Simulation summary

Hf2ZrNbO8 in C222 | AM05 (remark: doubtful: it includes the strain energy of another functional's geometry) | formation energy per atom: -3.1 eV per atom
Mg2Ni3Ga in R-3m, +4.5% uniaxial strain along [1-100], other dimensions held | DFT-PBEsol | average DOS within approximately ±0.2 eV of the Fermi level: 0.481 states/eV per atom | total energy per atom referenced to zero strain: 16.46 meV/atom | σ (uniaxial, tension positive): 8.486 GPa
TiZrPbSnO6 in Imm2, orthorhombic, biaxially strained by +2.4% in the (001) plane | DFT-r2SCAN | atomic volume: 14 Å³/atom
ZrSn5N8 in F-43m | PET-OMAD-S (machine-learned potential) | formation energy per atom: -0.2 eV per atom
MoTi3Si8 in C222, orthorhombic | DFT (LDA) | atomic volume: 13 Å³/atom
Zn2SbI in P-6m2, hexagonal, under 0.5 GPa | revPBE (remark: without LO-TO splitting) | highest optical phonon frequency at Γ: 144 cm⁻¹
CdZn4MgTe6 in C2, monoclinic | PBE+D3 (remark: doubtful: it includes the strain energy of another functional's geometry) | formation energy per atom: -0.5 eV per atom
3C-silicon carbide | DFT-r2SCAN | atomic volume: 10 Å³/atom [expt.: volume 10.35 Å³/atom (diffraction)]
NbGaSe4 in P2/m, monoclinic | PBE+D3(BJ) | formation energy per atom: -0.5 eV per atom
TlMn8O13 in R-3, rhombohedral | PBE+U | formation energy per atom: -1.9 eV per atom
TaNbSi in Ima2, orthorhombic | MACE-MPA-0 (machine-learned potential) | bulk elastic modulus: 244 GPa
AlGa2Sb3 in Imm2, orthorhombic | PET-MAD-S 1.6+D3(BJ) (machine-learned potential) | lowest optical phonon frequency at Γ (imaginary shown as negative): 57.40 cm⁻¹
Sr2TiSnO6 in P4mm, +2.25% biaxial strain in the (001) plane, other dimensions held | DFT-PBE | conduction-band effective mass: 0.56 m0
ordered CdS0.4Se0.6 in C2/m, monoclinic | DFT-r2SCAN | atomic volume: 22 Å³/atom
sodium metathioborate (NaBS2) in R3m, rhombohedral | DFT-PBEsol | calculated E_g: 0.6 eV
GaB3N3P in Pmm2 | r2SCAN+D3(BJ) | crystal density: 3.101 g/cm3 | average distance from each atom to its closest neighbor: 1.546 angstrom | lattice parameter along the a axis: 2.801 angstrom | lattice parameter b: 6.640 angstrom | lattice parameter c: 5.042 angstrom | average of the 3 shortest interatomic distances from the Ga site: 1.805 angstrom
NiCo2Si6 in I4/mmm, tetragonal, biaxially strained by +0.8% in the (110) plane | GFN1-xTB (tight binding) | atomic volume: 14 Å³/atom
SnTiPbBaO6 in F-43m, cubic, uniaxial strain ∥ [001]: +1.2% | HSEsol | calculated direct gap E_g,dir: 4.189 eV
tetragonal spinel lithium zinc niobate in P4_322, tetragonal | revPBE (remark: doubtful: it includes the strain energy of another functional's geometry) | formation energy per atom: -2.1 eV per atom
V2Ga3As3 in R32, rhombohedral | PET-OMat-S (machine-learned potential) | atomic volume: 17 Å³/atom
tetragonal SrHfO3 in I4/mcm | DFT-PBE | ε_s: 39 [expt.: SrHfO3 (orthorhombic perovskite, Pnma): static permittivity 26.2 (300 K, parallel-plate capacitance)]
ZrWS4 in P-6m2 | GFN1-xTB (tight binding) (remark: doubtful: it relaxed to a cell whose proportions differ from the given one's by over 8%) | c33: 78.66 GPa | c44: 9.02 GPa
Hf3ZrTiN5 in Imm2, +0.75% biaxial strain in the (001) plane | DFT-r2SCAN | atomic volume: 11 Å³/atom
GeSiN2 in R3m, +2% biaxial strain in the (0001) plane | MACE-MPA-0+D3(BJ) (machine-learned potential) | total energy per atom referenced to zero strain: 9.742 meV/atom | average in-plane stress (tensile positive): 5.889 GPa